[MACE-MPA-0 (machine-learned potential)] OsO2 (100) surface (space group P42/mnm), 4.5 Å film: surface energy γ = 1.58 J/m²
[HSE06@PBE] In2TeSe (space group P63mc), two-dimensional (2D) nanosheet, 2 layers: computed E_gap = 1.39 eV
[PBEsol] gamma-TiAl: cell parameter a = 2.793 Å, lattice parameter c = 4.041 Å, density = 3.942 g/cc, average distance from each atom to its closest neighbor = 2.793 Å, shortest interatomic distance d_min = 2.793 Å; vs experiment: TiAl (tetragonal P4/mmm): a = 2.826, c = 4.074 Å (phase in multiphase Dy-doped Ti-Al alloy, XRD Rietveld refinement); TiAl (γ, L1_0, P4/mmm): density = 3.837 g/cm³
[HSE06@PBE] zinc-blende BP (110) surface, 6.4 Å film: electron affinity (EA) = 4.78 eV
[PBE] Ni3Sn2Sb2 (001) surface (space group C2/m), 10.2 Å film: work function Φ = 4.42 eV
[PBEsol] ScGaAl2N4 (space group Pm), neutral N vacancy (V_{N}) (next to 3 Al and 1 Ga), 32-atom cell, from the pure elements: E_f = 5.17 eV
[revTPSS] SrSi2 (001) surface (space group P4332), 4.9 Å film: work function Φ = 3.26 eV
[PBEsol] MnFe2Co (space group P4mm), Ti dopant on a Mn site (Ti_{Mn}), 25% Ti: cell parameter a = 2.803 Å, lattice parameter c = 5.647 Å, ⟨d⟩ from the doped site to its 8 NNs = 2.470 Å, relative variation of the volume per atom = 1.931 %
[r²SCAN] L10 PdAu (space group P4/mmm): mixing energy relative to Pd and Au in the Fm-3m structure = -101.7 meV atom⁻¹
[PBE] Li4Mg2SiSn (space group Cmm2), neutral Si vacancy, 32-atom cell, from the pure elements (remark: doubtful: it includes the strain energy of another functional's geometry): E_f = 1.70 eV
[PBEsol] C49 ZrSi2: cell parameter a = 3.676 Å, unit-cell parameter b = 14.57 Å, lattice parameter c = 3.658 Å, density = 4.995 g/cc, average distance from each atom to its closest neighbor = 2.567 Å, shortest interatomic distance d_min = 2.411 Å; vs experiment: a = 3.72, b = 14.76, c = 3.67 Å (diffraction, on the paper's own axes), density = 4880 kg/m³ (orthorhombic)
[PBE] GaSb (remark: doubtful: the pseudopotential, basis or grid may have caused an error): Debye temperature (elastic) = 152.7 K; vs experiment: Debye temperature = 266 K
[optB88-vdW] W4MoN5 (space group P-6m2), O dopant on a N site (O_{N}) (site 1 of 3), 1 in 20 (remark: doubtful: the cells may differ in a second way, such as a distortion that only some of them made, so their differences needn't come from the stated change): DOS within ~0.4 eV of EF = 0.500 states/eV per atom
[PBE] Fe4Ni (100) surface (space group C2/m), 5.8 Å film: surface energy γ = 2.71 J/m²
[rev-vdW-DF2] PtZnO2 (space group P4/nmm), two-dimensional (2D) nanosheet, 2 layers (remark: doubtful: the result may have an error that comes from the set-up or the analysis): conduction-band effective mass = 0.15 m_0
[PBEsol] TiSe (space group Pnma): mean atomic volume = 16.8 A^3/atom; vs experiment: volume = 17.56 Å³/atom (diffraction)
[PBE] TaNbP2 (space group Pc), Se substituting for P (site 2 of 2), 1 in 16 (remark: doubtful): computed E_LUMO − E_HOMO = 0.000 eV
[PBE] ZrTi2NbN4 (space group R3m): DOS within ~0.2 eV of EF = 0.394 states/eV per atom
[PBE] Nb2CN (space group C2/m): ΔHf = -0.82 eV per atom
[SCAN] cerussite (PbCO3) (space group Pnma), (010) surface, 5.2 Å film (remark: doubtful: it includes the strain energy of another functional's geometry): surface energy γ = 0.39 J/m²
[PBE] Zn3O2S (space group Imm2), (100) surface, 3.5 Å film: computed E_gap = 2.51 eV
[PBE] D022 NbPd3 (100) surface (space group I4/mmm), 5.8 Å film: DOS within ~0.2 eV of EF = 0.960 states/eV per atom
[PBE] PdPtSi2 (space group Pmc21): DOS within ~0.4 eV of EF = 0.257 states/eV per atom
[PBE] PdPTe (space group Cm), (010) surface, 9.1 Å film: work function Φ = 4.84 eV
[PBE0] BaSr2Ti3O9 (space group P-3m1), Cl dopant on an O site (Cl_{O}) (site 2 of 2), 1 in 18: computed E_LUMO − E_HOMO = 0.000 eV
[PBE] sellaite (MgF2): cell parameter a = 4.684 Å, lattice parameter c = 3.084 Å, density = 3.058 g/cc, average distance from each atom to its closest neighbor = 2.010 Å, shortest interatomic distance d_min = 2.010 Å; vs experiment: a = 4.623, c = 3.052 Å (tetragonal, 298 K), density = 3.18 g/cm³ (Irtran-1)
[LDA] Ga2Al3Sb5 (space group Cm), Ge dopant on a Sb site (Ge_{Sb}) (site 1 of 5), 1 in 15 (remark: doubtful): substitution energy = 0.52 eV
[LDA] CsLuS2 (space group P63/mmc), (11-20) surface, 9.9 Å film (remark: doubtful: it includes the strain energy of another functional's geometry): surface energy γ = 0.69 J/m²
[r²SCAN] SrGaAl2As (space group P3m1), Cd dopant on a Ga site (Cd_{Ga}), 1 in 6 (remark: doubtful: two programs disagree under PBEsol): ⟨d⟩ from the doped site to its 4 NNs = 2.607 Å
[rev-vdW-DF2] Ge3Si5 (space group R3m), B dopant on a Si site (B_{Si}) (site 1 of 5), 1 in 20: computed widest gap in the density of states around EF = 0.342 eV, computed E_LUMO − E_HOMO = 0.000 eV
[rev-vdW-DF2] graphite (C) (space group P63/mmc), two-dimensional (2D) nanosheet, 1 layer (remark: doubtful): work function Φ = 4.40 eV; vs experiment: C (graphene monolayer, P63/mmc): work function = 4.41 eV (monolayer, UPS)
[MACE-MPA-0 (machine-learned potential)] TiAl2 (space group Cmmm), (100) surface, 9.8 Å film: surface energy γ = 1.69 J/m²